Computed values

B3PW91 run on U₂Cs₂O₇ (space group #12), +0.75% equibiaxial strain in (001) finished: computed minimum vertical band gap = 3.746 eV
DFT-PBEsol run on Al₂YInN₄ (space group #156), +1.5% equibiaxial strain in (0001) finished: computed minimum vertical band gap = 1.317 eV
GW (G0W0 from PBE) run on HfSnO4 (space group P-4m2), at 12 GPa finished: computed minimum vertical band gap = 3.756 eV
r²SCAN-L run on Al₂Ga₅Sb₇ (space group #119), uniaxial strain ε = -1.2% along [001] finished: computed minimum vertical band gap = 0.580 eV
DFT-HSE06 run on Bi₆O₈S (space group #148) finished: computed minimum vertical band gap = 3.181 eV, median energy of optical excitations = 6.070 eV
DD-RSH-CAM run on GaVO4 (space group Cmcm), -0.75% uniaxial strain along [100] finished: computed minimum vertical band gap = 6.549 eV
DD-r²SCANH run on NiBaF₆ (space group #166), +3% equibiaxial strain in (0001) finished: computed minimum vertical band gap = 6.097 eV
GAM run on Zn₂Be₂STe₃ (space group #160) finished: computed minimum vertical band gap = 0.948 eV
revM11 run on orpiment (As₂S₃) (space group #14), uniaxial strain ε = -3.6% along [001] finished: computed minimum vertical band gap = 8.027 eV [lab value: unstrained As2S3 (phase not stated): smallest direct gap = 2.9 eV (single crystal, 10 K, strong direct-transition edge, optical absorption)]
GLLB-SC run on Sn4SeS3 (space group Pm), -3.6% biaxial strain in the (010) plane finished: computed minimum vertical band gap = 1.132 eV [lab value: SnS0.75Se0.25 (alloy, orthorhombic, Pnma): smallest direct gap = 1.2 eV (film, UV-Vis transmission)]
mBJ run on TlLaS₂ (space group #166) finished: computed minimum vertical band gap = 2.524 eV
evGW0@r²SCAN run on Mg₂SSe (space group #141) finished: computed minimum vertical band gap = 3.930 eV
HSE06@PBE run on WMoO₆ (space group #99), uniaxial strain ε = -2.4% along [110] finished: computed minimum vertical band gap = 1.403 eV
DFT-r2SCAN run on PbLa₂CaO₆ (space group #148) finished: computed minimum vertical band gap = 3.524 eV
DFT-HSE06 run on SnPbO₃ (space group #140) finished: computed minimum vertical band gap = 3.672 eV [lab value: SnPbO3 (Fd-3m): band gap = 2.8 eV (powder, UV-vis diffuse reflectance)]
evGW0@PBEsol run on Nb₂Mg₄O₉ (space group #176) finished: computed minimum vertical band gap = 6.533 eV
DFT-HSE06 run on Cu2InAlS2TeSe (space group P1) finished: computed minimum vertical band gap = 1.654 eV
DFT (LDA) run on AuCl₃ (space group #14), P = 8 GPa finished: computed minimum vertical band gap = 0.948 eV
DFT-HSE06 run on AuCaO₂ (space group #65) (remark: doubtful) finished: computed minimum vertical band gap = 0.445 eV
r²SCAN+D3(BJ) run on CuO2F (space group C2221), on the lattice of AuO2F finished: computed minimum vertical band gap = 0.714 eV
HSE06+D3(BJ) run on HfSn4S4Se6 (space group P3m1), -1% biaxial strain in the (0001) plane finished: computed minimum vertical band gap = 1.614 eV, median energy of optical excitations = 5.559 eV
DFT-HSE06 run on BiNaKFr (space group #164) finished: computed minimum vertical band gap = 0.267 eV, VRH shear modulus G = 6.30 GPa, modulus of elasticity (Hill average) = 15.37 GPa, elastic stiffness coefficient c11 = 24.35 GPa, elastic stiffness coefficient c12 = 7.38 GPa, elastic stiffness coefficient c13 = 5.95 GPa
DFT-HSE06 run on GaCsSe₃ (space group #9) (remark: doubtful: the k-points may have missed a band edge, or a crossing of bands) finished: computed minimum vertical band gap = 2.892 eV [lab value: GaCsSe3 (P21/c): optical gap = 2.17 eV (at an unstated temperature, by diffuse reflectance, on a powder)]
HSE06@PBE run on 4H-ZnS, uniaxial strain ε = -1% along [0001] finished: computed minimum vertical band gap = 3.470 eV [lab value: unstrained ZnS (4H, P63mc): band gap = 3.85 eV]
DD-r²SCANH run on C₁₀H₆Cl₂N₂S₂ (space group #2), P = 4 GPa finished: computed minimum vertical band gap = 3.872 eV
r²SCAN0 run on Rb3ReO4 (space group Imm2) finished: computed minimum vertical band gap = 4.209 eV, median energy of optical excitations = 10.16 eV
DFT-PBEsol run on CsRbBi2O5 (space group P1) finished: computed minimum vertical band gap = 1.327 eV
GAM run on ZnB₂SiO₆ (space group #148) finished: computed minimum vertical band gap = 4.924 eV
DFT-HSE06 run on β-PbO finished: computed minimum vertical band gap = 3.235 eV [lab value: PbO (P4/nmm): smallest direct gap = 2.84 eV (300 K, optical absorption)]
DFT-PBEsol run on C₆H₂₈N₆S₆Si₂ (space group #2) finished: computed minimum vertical band gap = 3.295 eV
DFT-HSE06 run on Mg₃CdSe₄ (space group #121) finished: computed minimum vertical band gap = 3.036 eV
ωB97X run on Ba2Sr2Sb2O (space group I4/mmm) finished: computed minimum vertical band gap = 5.103 eV